First-principles data

Within GGA-PBEsol, B2 MgAu in Pm-3m is found to have a density of 10.66 g/cm³, a mean distance to the nearest neighbour of 2.819 Å, a lattice constant a of 3.255 Å and a mean distance from Au to its 8 nearest neighbours of 2.819 Å. Experimentally, it has a = 3.26 Å (CsCl type). ZrWN2 in P-3m1 was studied in GGA-PBE, where its density of states within about 0.4 eV of the Fermi level equals 0.334 states/eV per atom. Within PBE+D3(BJ), a sheet of VAsBr is found to have a lattice constant a of 3.310 Å, a mean distance to the nearest neighbour of 2.519 Å and a height between the outermost atoms of 3.321 Å. Within HSE03, a free-standing 2D crystal of C (untwisted bilayer, C facing a hollow of the other layer) is found to have a calculated band gap of 0.00 eV. Within WC, wurtzite GaN in P63mc is found to have a volume of 11.4 Å³/atom. Measurements on it find a volume of 11.52 Å³/atom (diffraction). Within r2SCAN+rVV10, FePtPdNi in Pmmm (remark: doubtful: it includes the strain energy of another functional's geometry) is found to have a formation energy of -0.20 eV/atom. Within rev-vdW-DF2, a sheet of WSeTe (remark: doubtful) is found to have an electron affinity of 4.09 eV. Bi2ScAlO6 in R3 ((1+1) SL) was studied in GGA-PBEsol, where its density equals 7.947 g/cm³, its mean distance to the nearest neighbour equals 2.019 Å, its lattice constant a equals 5.543 Å, its lattice constant c equals 13.80 Å, its mean distance from Al to its 6 nearest neighbours equals 1.931 Å and its mean distance from Sc to its 6 nearest neighbours equals 2.099 Å. GaSbAl2N2As2 in P3m1 (1 + 1 superlattice) was studied in MACE-MPA-0 (machine-learned potential), where its shear modulus (Hill average) equals 13.22 GPa, its Young's modulus (Hill average) equals 37.59 GPa, its elastic constant C11 equals 107.7 GPa, its elastic constant C12 equals 81.84 GPa, its elastic constant C13 equals 60.62 GPa and its elastic constant C33 equals 104.5 GPa. Within GGA-PBE, a free-standing 2D crystal of VTeSe (two monolayers in the same orientation, selenium above tellurium) is found to have a magnetic moment of 0.30 μB/atom. Within HSE06@PBE, a free-standing 2D crystal of MoSe2 (parallel-stacked bilayer, Se on top of Se) is found to have an electron affinity of 3.53 eV. Within EAM (force field), FeCoPdNi in R3m is found to have a bulk modulus of 154 GPa.